Computed values

As measured, B2O3 (P3121) has a volume of 9.05 Å³/atom (diffraction). At the r²SCAN+rVV10 level, α-B$_2$O$_3$ (#152) shows a V/N of 8.9 Å³ per atom.

According to r²SCAN+U, LaMnRhO$_4$ (#2) (remark: the magnetic order is undecided) has a maximum local magnetic moment of 4.14 μ_B, a volume magnetization μ$_{0M}$ of 0.55 T, an abs(P(E$_F$)) of 72 % and an E(lowest non-FM order) − E(FM) of -1 meV per magnetic atom.

According to r²SCAN, CrMn2Pd (Cmcm) has a mass density of 7.56 g cm⁻³, an E$_{hull}$ (compound itself excluded from the hull) of 30 meV atom⁻¹, a cohesive energy per atom of 3.75 eV atom⁻¹ and a density of states at the Fermi energy of 0.39 per eV per atom.

According to r²SCAN, BaHfWO$_6$ (#2) has a formation energy of -3.11 eV atom⁻¹.

According to r²SCAN, IrV$_2$O$_6$ (#150) has an incompressibility of 229 GPa.

At the r²SCAN level, Mn$_2$Fe$_3$Ge(11$\bar{2}$2) surface (#194) shows an E$_{surf}$ of 1.79 J/m^2.

At the r²SCAN level, Ag$_2$MgO$_2$ (#164) shows a formation energy of -1.20 eV atom⁻¹.

Experiment gives MnTe (NiAs type, P63/mmc) an ordered moment of 5 μB (for Mn). According to r²SCAN+rVV10, MnTe (#129) has a maximum local magnetic moment of 4.19 μ_B, a volume magnetization μ$_{0M}$ of 0.00 T and an E(lowest non-FM order) − E(FM) of -340.2 meV per magnetic atom.

According to HSE06, GeTc$_2$O$_6$ (#136) has a calculated band-gap energy of 2.49 eV.

At the r²SCAN level, FeCoGa$_2$ (#123) shows a modulus of rigidity of 46 GPa and a Young's modulus of elasticity of 127 GPa.

At the r²SCAN level, ZrSi$_2$N$_4$ (#9) shows a mass density of 3.92 g cm⁻³, an E$_{hull}$ (compound itself excluded from the hull) of 131 meV atom⁻¹ and a cohesive energy per atom of 6.21 eV atom⁻¹.

At the r²SCAN+U level, Cu3VO5 (P4/nmm) shows a maximum local magnetic moment of 0.44 μ_B, a volume magnetization μ$_{0M}$ of 0.02 T, an abs(P(E$_F$)) of 73 % and an E(lowest non-FM order) − E(FM) of -47 meV per magnetic atom.

At the r²SCAN level, SrMnO$_2$ (#36) shows a V/N of 14.5 Å³ per atom.

According to r²SCAN, ordered AgThNTe$_{0.5}$Se$_{0.5}$ (#129) has an incompressibility of 79 GPa.

At the PBEsol+DMFT at 600 K with a fixed double counting, paramagnetic level, Ti$_2$Mn$_2$FeSn (#164) (double counting: fixed, bands: pbesol, kelvin: 600) shows a DMFT-calculated electronic gap of the paramagnet of 0.0 eV, a DMFT mass enhancement 1/Z of 2.27, a DMFT electronic specific heat coefficient per formula unit of 52.8 mJ/(mol K²), a max. long-lived local moment m$_z$ (DMFT, PM phase) of 1.38 μ_B and a largest equal-time local moment along one axis in DMFT of 2.39 μ_B.

According to r²SCAN+U+rVV10, PbFeO(BO3) (Pnma) has a magnetization M of 0.00 μB per atom.

At the r²SCAN level, Ba2TiSiP4 (C2/c) shows a formation energy of -0.99 eV atom⁻¹.

According to r²SCAN, Cr$_5$Ge (#164) has a formation energy of 0.03 eV atom⁻¹.

At the the RPA on formation and cohesion (on r²SCAN's orbitals) level, CaNi4Si4 (I4/m) shows a cohesive energy in the random-phase approximation of 4.47 eV atom⁻¹ and a RPA-calculated E$_{form}$ of -0.42 eV atom⁻¹.

At the r²SCAN level, ordered Ga$_{0.8}$Al$_{0.2}$As (#160) shows a mass density of 4.96 g cm⁻³, an E$_{hull}$ (compound itself excluded from the hull) of 1 meV atom⁻¹ and a cohesive energy per atom of 3.42 eV atom⁻¹.

According to r²SCAN, Sr$_3$Fe$_3$N$_5$ (#2) has an incompressibility of 101 GPa.

According to r²SCAN, Ni$_2$CuC$_2$ (#164) has a formation energy of 0.11 eV atom⁻¹.

At the r²SCAN level, MgVBe$_2$ (#11) shows a magnetization M of 0.01 μB per atom.

According to r²SCAN, a (110) slab of potassium electro-sodalite (K$_4$Al$_3$Si$_3$O$_{12}$) has an E$_{surf}$ of 0.70 J/m^2.